Computed values

When Cu2HgSnS2TeSe (space group Cm) is calculated with r2SCAN, the formation energy per atom is -0.31 eV atom⁻¹. We ran PET-OMat-S+D3(BJ) (machine-learned potential) on Ba2SrSb2 (space group P-3m1) and found that its formation energy per atom is -0.98 eV atom⁻¹. When NiSe (nickel(II) selenide) (space group Fm-3m, No. 225) is calculated with PBEsol, the formation energy per atom is -0.17 eV atom⁻¹. In the lab, NiSe (phase not stated) shows a formation enthalpy of -74.893 kJ/mol, or -0.38811 eV/atom. When InAl3AsSb3 (space group Cm, No. 8) is calculated with WC (remark: doubtful: it includes the strain energy of another functional's geometry), the formation energy per atom is -0.17 eV atom⁻¹. We ran LDA on CdIn2Te4 (cadmium indium telluride) (space group I4/m, No. 87) and found that its formation energy per atom is -0.24 eV atom⁻¹. When BaCuZnGa2 (space group I-4m2, No. 119) is calculated with PET-MAD-S 1.6 (machine-learned potential), the formation energy per atom is -0.33 eV atom⁻¹. When LaNbAl4 (space group F-43m) is calculated with PBEsol, the formation energy per atom is -0.25 eV atom⁻¹. When LaYRu4 (space group F-43m, No. 216) is calculated with r2SCAN, the formation energy per atom is -0.17 eV atom⁻¹. When Cs2K2AgAuSb2 (space group P-1, No. 2) is calculated with rev-vdW-DF2, the formation energy per atom is -0.46 eV atom⁻¹. When GeTe (germanium monotelluride) (space group R-3m, No. 166) is calculated with HSE06 (remark: doubtful: it includes the strain energy of another functional's geometry), the formation energy per atom is -0.05 eV atom⁻¹. In experiments on GeTe (R3m), the formation enthalpy is -49.5 kJ/mol (powder, 298 K). We ran r2SCAN+D3(BJ) on Zr2Ga (space group P63/mmc) and found that its formation energy per atom is -0.52 eV atom⁻¹. Experimentally, Zr2Ga (I4/mcm) has a formation enthalpy of -160.2 kJ/mol (powder, high-temperature direct synthesis calorimetry). When PbSi4O9 (space group C2) is calculated with LDA (remark: doubtful: it includes the strain energy of another functional's geometry), the formation energy per atom is -2.91 eV atom⁻¹. We ran HSE06 on RuCd2 (space group I4/mcm, No. 140) and found that its formation energy per atom is 0.22 eV atom⁻¹. When NaSrHgBi (space group F-43m, No. 216) is calculated with vdW-DF2, the formation energy per atom is -0.64 eV atom⁻¹. We ran BEEF-vdW on ZnC2N2S2 (space group C2/m, No. 12) and found that its formation energy per atom is -0.01 eV atom⁻¹. We ran r2SCAN on Sr2YS3 (space group P-3m1, No. 164) and found that its formation energy per atom is -2.40 eV atom⁻¹.